DFT results

Formula  Space group  System  Method  Remark  Result  experiment
diaspore-type ScO2H  -  -  r²SCAN  -  G 61 GPa; elastic modulus 153 GPa  -
orthorhombic Cs2Se3  #36  -  r2SCANh  -  calculated bandgap 1.67 eV  -
cubic Tl12As  #204  -  r²SCAN  -  net magnetic moment μ 0.00 μB/atom  -
monoclinic YNaO2 (2 4 -1) surface  #15  -  r²SCAN  -  E_surf 0.84 J/m²  -
Sr5Ti2N6  C2/c  -  HSE  -  calculated min. direct gap 2.67 eV; calculated Eg (with SOC) 2.66 eV  -
trigonal GaGeO3  #162  -  r2SCANh  -  calculated bandgap 3.92 eV  -
tetragonal W2SiB2  #127  -  r²SCAN  -  ρ_calc 13.23 g/cm³; cohesion energy 6.74 eV atom⁻¹; DOS(EF) 0.18 per eV per atom  -
cubic ordered Mg0.25Cd0.75Se  #215  -  DD-r2SCANH with spin-orbit coupling  -  minimum direct energy gap less the fundamental gap with the dielectric-dependent hybrid DD-r²SCANH 0.00 eV  -
MgSb2Se4  C2/m  -  r2SCAN+rVV10  -  compression modulus 28 GPa  -
hexagonal Zn5Ca  #191  -  r²SCAN  -  compression modulus 73 GPa  -
tetragonal NbTaSe  #129  -  r2SCAN+rVV10  -  net magnetic moment μ 0.00 μB/atom  -
zircon VGdO4  -  temperature: 300, grain: 20  Boltzmann equation in the hybrid HSE06  without scattering by spins  direction-averaged lattice thermal conductivity κ_lat at room temperature from the HSE06 phonon BTE 7.70 W m⁻¹ K⁻¹; lattice thermal conductivity along the least conductive direction at room temperature (BTE, HSE06) 7.10 W m⁻¹ K⁻¹; κph anisotropy ratio (max/min, 300 K, HSE06-BTE) 1.25; average lattice thermal conductivity at room temperature for a grain size of 20 nm (BTE, HSE06) 3.32 W m⁻¹ K⁻¹  thermal conductivity = 10.5 W/(m K) (along c, 295 K, quasi-one-dimensional flash method)